With r2SCAN+U, we obtain for CsCuO(O2) (P21/c) an E_f of -0.83 eV atom⁻¹.
With r2SCAN meta-GGA, we obtain for NbZn2Ga (P42/mmc) an E_f of -0.32 eV atom⁻¹.
Calculations on NaRuO3 (Cmcm) with r2SCAN meta-GGA yield an E_f of -1.37 eV atom⁻¹.
With r2SCAN meta-GGA, we obtain for KBaNb2O5F (P4/mmm) an E_f of -2.96 eV atom⁻¹.
With r2SCAN meta-GGA, we obtain for Zn3In3Sn2P6 (I-43m) an E_f of -0.09 eV atom⁻¹.
Calculations on ZnRh2Te4 (Fd-3m) with r2SCAN+rVV10 yield an E_f of -0.43 eV atom⁻¹.
Calculations on InGaAsTe (R3m) with r2SCAN meta-GGA yield an E_f of -0.22 eV atom⁻¹.
With r2SCAN meta-GGA, we obtain for Be2SeS (P-4m2) an E_f of -1.06 eV atom⁻¹.
Calculations on MgHg2In6P5S4 (I-4m2) with r2SCAN+rVV10 yield an E_f of -0.46 eV atom⁻¹.
With r2SCAN+rVV10, we obtain for TaOsAs (Pnma) an E_f of -0.19 eV atom⁻¹.
With r2SCAN meta-GGA, we obtain for rock-salt ScS (Fm-3m) an E_f of -2.11 eV atom⁻¹. Measurements on it find a formation enthalpy of -413 kJ/mol, or -2.14 eV/atom (NaCl type, 298 K).
With r2SCAN meta-GGA, we obtain for Mn2Al2HfON4 (R3m) an E_f of -1.55 eV atom⁻¹.
Calculations on spinel MnRh2O4 with HSE06 hybrid DFT yield an E_f of -1.28 eV atom⁻¹.
With r2SCAN meta-GGA, we obtain for PtPb (P63/mmc) an E_f of -0.30 eV atom⁻¹. Experimentally, it has a formation enthalpy of -69.39 kJ/mol (high-temperature direct synthesis calorimetry).
Calculations on ZnAl4As4Se (R3m) with r2SCAN meta-GGA yield an E_f of -0.67 eV atom⁻¹.
Calculations on Na2PbNiO4 (C2/m) with r2SCAN+U yield an E_f of -1.46 eV atom⁻¹.
With r2SCAN meta-GGA, we obtain for Sc2InS4 (Fd-3m) an E_f of -1.71 eV atom⁻¹.
Calculations on NaGeB6 (Cmce) with r2SCAN meta-GGA yield an E_f of -0.07 eV atom⁻¹.
Calculations on Li2BiAuO4 (I4/mcm) with HSE06 hybrid DFT yield an E_f of -0.89 eV atom⁻¹.
With HSE06 hybrid DFT, we obtain for GeSbTe3 (Pc) an E_f of -0.08 eV atom⁻¹.
Calculations on MgScGaS4 (Pnma) (no spin) with r2SCAN meta-GGA yield an E_f of -1.57 eV atom⁻¹.
Calculations on Ca4ZrN3 (P21/m) with r2SCAN meta-GGA yield an E_f of -1.14 eV atom⁻¹.
With r2SCAN meta-GGA, we obtain for AgHgZn2 (Cmcm) an E_f of 0.05 eV atom⁻¹.
Calculations on hexagonal ZrO (P-62m) with r2SCAN meta-GGA yield an E_f of -2.90 eV atom⁻¹.
With r2SCAN+rVV10, we obtain for Ag2Zr(PO4)2 (P-3) an E_f of -2.25 eV atom⁻¹.
With r2SCAN meta-GGA, we obtain for Y2Ag7O2IBr7Cl (I4mm) an E_f of -1.26 eV atom⁻¹.
With r2SCAN+rVV10, we obtain for In3GaS4 (Pm) an E_f of -0.69 eV atom⁻¹.
Calculations on Mn2Al3Ge (C2) (non-spin-polarized) with r2SCAN meta-GGA yield an E_f of -0.03 eV atom⁻¹.
Calculations on Ba2Sn (C2/m) with HSE06 hybrid DFT yield an E_f of -0.66 eV atom⁻¹.
Calculations on CoAl2BO6 (Pnma) with r2SCAN+U yield an E_f of -2.64 eV atom⁻¹.
Calculations on Bi2MnO4 (P4/ncc) with r2SCAN+U yield an E_f of -1.49 eV atom⁻¹.
With r2SCAN meta-GGA, we obtain for Rb2NaBiF6 (P21/c) an E_f of -2.84 eV atom⁻¹.